Computed values

Within r2SCAN, PbLaLiSeTe2 (#63) is found to have a theoretical bandgap energy of 1.66 eV.
LiNbIrGa (#216) was studied in TASK, where its direction-averaged hole mass mh (harmonic mean) equals 0.268 m0.
VPd2Ni (#123) (using the VPd2Au cell parameters) was studied in r2SCAN (remark: doubtful), where its density of electronic states g(E) within roughly 0.2 eV on either side of the Fermi level equals 0.815 states/eV per atom, its average band velocity magnitude at EF equals 3.611 10⁵ m/s and its spin polarization P close to the Fermi level equals -2.86 %.
Ga2Al3P3As2 (#44) (1 GPa) was studied in RS-DDH, where its theoretical lowest direct bandgap equals 2.226 eV.
Within HISS, C49 ZrSi2 ((001) biaxial strain, ε = -3%) is found to have a V/N of 15.7 Å3/atom. When unstrained ZrSi2 (Cmcm) is measured, the volume is 16.71 Å³/atom (diffraction).
Mg3HgTe4 (#215) (8 GPa) was studied in RS-DDH+SOC, where its theoretical lowest direct bandgap equals 2.144 eV.
Within PBEsol, Co3Ge (#221) is found to have a total magnetic moment per atom of 0.68 Bohr magnetons per atom.
AlGaTe5 (#82) was studied in SCAN+rVV10, where its direction-averaged hole mass mh (harmonic mean) equals 0.432 m0.
La2AlPb (Amm2) was studied in PBEsol, where its bulk modulus equals 53 GPa.
Y2ScAlO6 (#148) was studied in LDA (remark: doubtful: it includes the strain energy of another functional's geometry), where its formation enthalpy equals -3.76 eV atom⁻¹.
Within r2SCAN, SrTlO6I (P312) is found to have a lowest zone-centre optic mode frequency (negative when imaginary) of 56.26 1/cm, a mean high-frequency relative permittivity of 3.543 and a direction-averaged n(0) of 1.882.
MgScHf (#156) was studied in r2SCAN, where its mass density equals 5.904 g/cm3, its average distance from each atom to its closest neighbor equals 3.124 Å, its a-axis lattice constant equals 3.191 Å, its c-axis lattice parameter equals 7.905 Å and its average nearest-neighbor distance at the 12-coordinate Hf site equals 3.177 Å.